DFT results

Compound; Space group; Case; measured; Functional; Remark; Result
ClINi; R3m, no. 160; under 4 GPa; -; DFT-LDA; -; calculated energy band gap 0.0 eV
sodium iridate (Na2IrO3); C2/m, no. 12; uniaxial strain ∥ [010]: -1.2%; -; DFT (PBEsol); -; "maximum distance from Ir to its first-shell neighbors 2.041 angstrom; average transverse strain 0.362 %"
indium trifluoride (InF3); Pm-3m, no. 221; -; -; DFT (PBE); -; νH 0.323
KSrCO3F; P-6m2; +3% biaxial strain in the (11-20) plane, other dimensions held; -; PET-MAD-S 1.6 (machine-learned potential); -; "strain energy per atom 9.781 meV atom⁻¹; mean in-plane stress σ∥ (positive = tensile) 3.006 GPa"
C2CoFeLu2; Pmmm, no. 47; -; -; PET-OMat-S (machine-learned potential); -; ΔHf -0.4 eV/atom
Hf2N5Ti2Zr; Imm2, no. 44; biaxially strained by +3% in the (001) plane; -; DFT (PBE); -; DOS within ~0.2 eV of EF 0.384 states/eV per atom
BiCaLi; P4/nmm, no. 129; -; -; DFT (PBEsol); -; bulk modulus B0 35 GPa
AlAs3Ga2; P3m1, no. 156; -; -; MACE-MPA-0+D3(BJ) (machine-learned potential); -; ΔHf -0.4 eV/atom
dinickel orthosilicate spinel; -; FM; Ni2SiO4 (Fd-3m): formation enthalpy -1390 kJ/mol, or -2.058 eV/atom (powder, 298.15 K); DFT-LDA; doubtful: it includes the strain energy of another functional's geometry; ΔHf -1.8 eV/atom
W2Se3Te; Pmc21; -; -; HSEsol; doubtful: it includes the strain energy of another functional's geometry; ΔE relative to the Pmn21 configuration -1.464 meV atom⁻¹
rhombohedral tungsten(IV) sulfide; -; uniaxial strain ∥ [11-20]: -0.8%; -; MACE-MPA-0+D3(BJ) (machine-learned potential); -; "strain energy per atom 0.907 meV atom⁻¹; uniaxial tensile stress (negative in compression) -2.082 GPa"
AgLaSe8W2; I-4, no. 82; -; -; DFT (PBEsol); -; ΔHf -0.4 eV/atom
CHfNTi; P4/mmm, no. 123; -; -; DFT (PBEsol); without LO-TO splitting; highest-frequency Γ mode without LO–TO splitting 643 cm⁻¹
LaHg2; P6/mmm; -3% biaxial strain in the (0001) plane, other dimensions held; -; revPBE; -; "DOS within ~0.2 eV of EF 0.776 states/eV per atom; Fermi-surface average of vF 4.851 10⁵ m/s"
ScInAl2N4; P2/m; -; -; PET-OMat-S (machine-learned potential); -; frequency of the lowest Γ-point optical mode (negative values denote imaginary frequencies) 144.1 cm⁻¹
3R-moly disulfide; -; uniaxial ε_[11-20] = +2.4%, ε⊥ = 0; -; HSE06 hybrid DFT; -; calculated minimum vertical band gap 2.089 eV